Calculated properties

According to r2SCAN+rVV10, orthorhombic copper metagermanate has a net magnetic moment μ of 0.20 μ_B/atom. According to HSE06, K2MnCl4Br2 (101) (I4/mmm, no. 139) (11.3 Å film) has a net magnetic moment μ of 0.33 μ_B/atom. According to r2SCAN, Co4Zn (110) (I4/m, no. 87) (7.8 Å film) has a net magnetic moment μ of 1.47 μ_B/atom. According to r2SCAN, VPtS2Se2 (C2/m, no. 12) has a net magnetic moment μ of 0.19 μ_B/atom. At the PBEsol level, TiVCoAl (110) (F-43m, no. 216) (10.5 Å film) shows a net magnetic moment μ of 0.68 μ_B/atom. According to r2SCAN+rVV10, FeCo4Ni7 (001) (P-1, no. 2) (6.0 Å film) has a net magnetic moment μ of 1.30 μ_B/atom. At the HSE06 level, the (010) surface of AgSnCrSe3 (Cmcm) (21.5 Å film) shows a net magnetic moment μ of 0.50 μ_B/atom. According to HISS, MnGaB (100) (Cmmm, no. 65) (8.4 Å film) has a net magnetic moment μ of 0.94 μ_B/atom. At the r2SCAN level, SmSeO3Cl (010) (Pnma, no. 62) (3.6 Å film) shows a net magnetic moment μ of 0.83 μ_B/atom. Experimentally, UAsTe (I4/mmm) has a saturation moment per atom of 0.43 μB (magnetization). At the PBEsol level, UAsTe (P4/nmm, no. 129) shows a net magnetic moment μ of 0.75 μ_B/atom. According to r2SCAN, WCo5 (10-10) (P-62m, no. 189) (7.5 Å film) has a net magnetic moment μ of 1.22 μ_B/atom. At the r2SCAN level, a film, in (100) orientation, of RhCo2Pt (about 7 Å thick) shows a net magnetic moment μ of 1.36 μ_B/atom. According to r2SCAN, Ti3Ru (Fm-3m, no. 225) has a net magnetic moment μ of 0.72 μ_B/atom. At the PBEsol level, In2VO5 (001) (Cmcm, no. 63) (10.3 Å film) shows a net magnetic moment μ of 0.12 μ_B/atom. According to r2SCAN+rVV10, Ca2MnBiO6 (010) (C2/m, no. 12) (11.1 Å film) (remark: not the ground state) has a net magnetic moment μ of 0.28 μ_B/atom. At the PBEsol level, RhNi3Cu3 (Cm) shows a net magnetic moment μ of 0.32 μ_B/atom.